First-principles data

Compound	Symmetry	Case	Theory	Remark	Result	expt.
Zr2Ta2SiGe	Cmcm	-	r²SCAN	-	crystal density 9.707 g/cc; average nearest-neighbor distance 2.762 Å; a 5.455 Å; b 14.83 Å; c-axis lattice parameter 5.456 Å; average distance from Ge to its 9 nearest neighbors 2.790 Å	-
SrCdS2O8	P-3m1	-	HSE06	-	crystal density 3.707 g/cc; average nearest-neighbor distance 1.637 Å; a 5.234 Å; c-axis lattice parameter 7.402 Å; mean Cd-site bond distance (CN = 6) 2.273 Å	-
Pt4CuAl3	P4/mmm	-	r²SCAN	-	crystal density 13.59 g/cc; average nearest-neighbor distance 2.611 Å; a 3.167 Å; c-axis lattice parameter 11.27 Å; mean Pt-site bond distance (CN = 8) 2.647 Å	-
RuAl7	Cmmm	-	r²SCAN	-	crystal density 4.030 g/cc; average nearest-neighbor distance 2.721 Å; a 5.471 Å; b 7.862 Å; c-axis lattice parameter 5.555 Å; mean Ru-site bond distance (CN = 12) 2.753 Å	-
CdSe	Fm-3m	+1% (001) biaxial strain	PBEsol	-	crystal density 7.043 g/cc; average nearest-neighbor distance 2.794 Å; min. Cd–1NN distance 2.794 Å; maximum first-shell Cd–neighbour separation r_max 2.842 Å; out-of-plane strain ε⊥ for the (001) orientation -0.711 %	unstrained CdSe (hexagonal 6mm, P63mc): density = 5684 kg/m³
Sr2Ag	I4/mcm	-	r²SCAN	-	crystal density 4.099 g/cc; average nearest-neighbor distance 3.430 Å; a 7.910 Å; c-axis lattice parameter 7.331 Å; mean Sr-site bond distance (CN = 4) 3.430 Å	-
Zn3GaN4	P-43m	-	r²SCAN	-	crystal density 5.764 g/cc; average nearest-neighbor distance 1.939 Å; a 4.526 Å; average distance from Zn to its 4 nearest neighbors 1.974 Å; average distance from Ga to its 4 nearest neighbors 1.918 Å	-
NaLi2PBr6	R-3	-	r²SCAN	-	crystal density 3.458 g/cc; average nearest-neighbor distance 2.643 Å; a 6.668 Å; c-axis lattice parameter 20.48 Å; mean P-site bond distance (CN = 6) 2.590 Å	-
RhCu	Pm-3m	-	r²SCAN	-	crystal density 10.79 g/cc; average nearest-neighbor distance 2.553 Å; a 2.948 Å; mean Cu-site bond distance (CN = 8) 2.553 Å	-
AgMg2GaS4	I-42m	-	r²SCAN	-	crystal density 3.328 g/cc; average nearest-neighbor distance 2.360 Å; a 5.738 Å; c-axis lattice parameter 10.74 Å; average distance from Mg to its 4 nearest neighbors 2.447 Å	-
Sc2Pd2HgAu	Amm2	-	r²SCAN	-	crystal density 10.78 g/cc; average nearest-neighbor distance 2.815 Å; a 4.933 Å; b 4.937 Å; c-axis lattice parameter 8.858 Å; mean Hg-site bond distance (CN = 10) 2.906 Å	-
MgHg4S4Se	R3m	-	r²SCAN	-	crystal density 6.590 g/cc; average nearest-neighbor distance 2.544 Å; a 4.203 Å; c-axis lattice parameter 51.08 Å; mean Mg-site bond distance (CN = 4) 2.531 Å	-
Mg2Cd2ZnTe5	R3m	-	r²SCAN	-	crystal density 4.870 g/cc; average nearest-neighbor distance 2.761 Å; a 4.547 Å; c-axis lattice parameter 55.80 Å; mean Zn-site bond distance (CN = 4) 2.717 Å	-
Zr2NbVN4	Pmm2	-	r²SCAN	-	crystal density 7.275 g/cc; average nearest-neighbor distance 2.209 Å; a 3.043 Å; b 5.447 Å; c-axis lattice parameter 5.264 Å; mean V-site bond distance (CN = 6) 2.199 Å	-
Li2CdSiTe4	I-42m	-	r²SCAN	-	crystal density 4.512 g/cc; average nearest-neighbor distance 2.620 Å; a 6.223 Å; c-axis lattice parameter 12.64 Å; mean Li-site bond distance (CN = 4) 2.729 Å	-
MgTiAuPd	F-43m	-	r²SCAN	-	crystal density 9.528 g/cc; average nearest-neighbor distance 2.770 Å; a 6.397 Å; mean Pd-site bond distance (CN = 8) 2.770 Å	-
hawleyite (CdS)	-	+1% (110) biaxial strain	r²SCAN	-	crystal density 4.667 g/cc; average nearest-neighbor distance 2.554 Å; min. Cd–1NN distance 2.554 Å; maximum first-shell Cd–neighbour separation r_max 2.558 Å; out-of-plane strain ε⊥ for the (110) orientation -1.019 %	unstrained CdS (cubic, F-43m): density = 4.82 g/cm³
Au2CuPSe4	I-4	-	r²SCAN	-	crystal density 7.265 g/cc; average nearest-neighbor distance 2.377 Å; a 5.827 Å; c-axis lattice parameter 10.83 Å; average distance from Au to its 4 nearest neighbors 2.607 Å	-
MnCo5P	P4/mmm	-	PBEsol	-	crystal density 8.582 g/cc; average nearest-neighbor distance 2.260 Å; a 3.505 Å; c-axis lattice parameter 5.995 Å; Co-site bond distance averaged over the first neighbor shell 2.344 Å	-
AgInSe2	R3m	-	PBEsol	-	crystal density 5.756 g/cc; average nearest-neighbor distance 2.574 Å; a 4.301 Å; c-axis lattice parameter 20.56 Å; closest interatomic contact involving silver 2.538 Å	AgInSe2 (chalcopyrite, I-42d): density = 5.81 g/cm³ (X-ray)
TiTaRe2	Pmmm	-	r²SCAN	-	crystal density 16.02 g/cc; average nearest-neighbor distance 2.688 Å; a 3.139 Å; b 4.363 Å; c-axis lattice parameter 4.549 Å; mean Re-site bond distance (CN = 8) 2.726 Å	-
SiGe	P3m1	-	r²SCAN	-	crystal density 3.914 g/cc; average nearest-neighbor distance 2.394 Å; a 3.924 Å; c-axis lattice parameter 9.611 Å; mean Si-site bond distance (CN = 4) 2.394 Å	-
NaCl-type SnS	-	-	PBEsol	-	crystal density 5.297 g/cc; average nearest-neighbor distance 2.870 Å; a 5.739 Å; mean S-site bond distance (CN = 6) 2.870 Å	a = 5.8 Å (NaCl type, 298 K); SnS (herzenbergite, GeS type, Pnma): density = 5.197 g/cm³ (298 K, X-ray diffraction)
FeCoS2	P-4m2	-	r2SCAN+rVV10	-	crystal density 4.780 g/cc; average nearest-neighbor distance 2.149 Å; a 3.529 Å; c-axis lattice parameter 4.990 Å; mean Fe-site bond distance (CN = 4) 2.149 Å	-
fergusonite YNbO4	C2/c	-	r²SCAN	-	crystal density 5.527 g/cc; average nearest-neighbor distance 1.952 Å; a 7.084 Å; b 10.98 Å; c-axis lattice parameter 5.093 Å; β (conventional cell) 131.8 degrees	density = 5.57 g/cm³ (β-fergusonite, calculated from cell), a = 7.645, b = 10.999, c = 5.317 Å (structure refinement by Weitzel & Schröcke, on the paper's own axes)
H2InBr5	P1	-	r2SCAN+D3(BJ)	-	crystal density 3.754 g/cc; average nearest-neighbor distance 1.919 Å; a 5.430 Å; b 6.902 Å; c-axis lattice parameter 7.090 Å; mean In-site bond distance (CN = 4) 2.540 Å	-
B2 FeV	-	-1% (001) biaxial strain	r²SCAN	doubtful	crystal density 7.090 g/cc; average nearest-neighbor distance 2.533 Å; min. V–1NN distance 2.533 Å; maximum first-shell V–neighbour separation r_max 2.533 Å; out-of-plane strain ε⊥ for the (001) orientation 0.498 %	-
Co2Ni3Ru3	Immm	-	r²SCAN	-	crystal density 10.49 g/cc; average nearest-neighbor distance 2.512 Å; a 3.630 Å; b 3.646 Å; c-axis lattice parameter 14.28 Å; average distance from Ni to its 12 nearest neighbors 2.562 Å	-
Hf3Se3S2Te	P1	-	HSE06+D3	-	crystal density 6.892 g/cc; average nearest-neighbor distance 2.606 Å; a 6.451 Å; b 6.453 Å; c-axis lattice parameter 7.387 Å; average distance from Se to its 3 nearest neighbors 2.662 Å	-
SnPb5C2	I-4	-	r²SCAN	-	crystal density 8.805 g/cc; average nearest-neighbor distance 2.507 Å; a 6.237 Å; c-axis lattice parameter 11.43 Å; average distance from C to its 4 nearest neighbors 2.359 Å	-
Zr5W	C2/m	-	r²SCAN	-	crystal density 8.094 g/cc; average nearest-neighbor distance 2.892 Å; a 11.14 Å; b 3.430 Å; c-axis lattice parameter 7.327 Å; β (conventional cell) 110.3 degrees	-
La2Zr2O7	C2/m	-	r²SCAN	-	crystal density 4.739 g/cc; average nearest-neighbor distance 2.058 Å; a 7.189 Å; b 10.04 Å; c-axis lattice parameter 5.651 Å; β (conventional cell) 100.5 degrees	La2Zr2O7 (pyrochlore, Fd-3m): density = 6.0941 g/cm³ (ceramic, theoretical density from XRD cell, X-ray lattice parameter)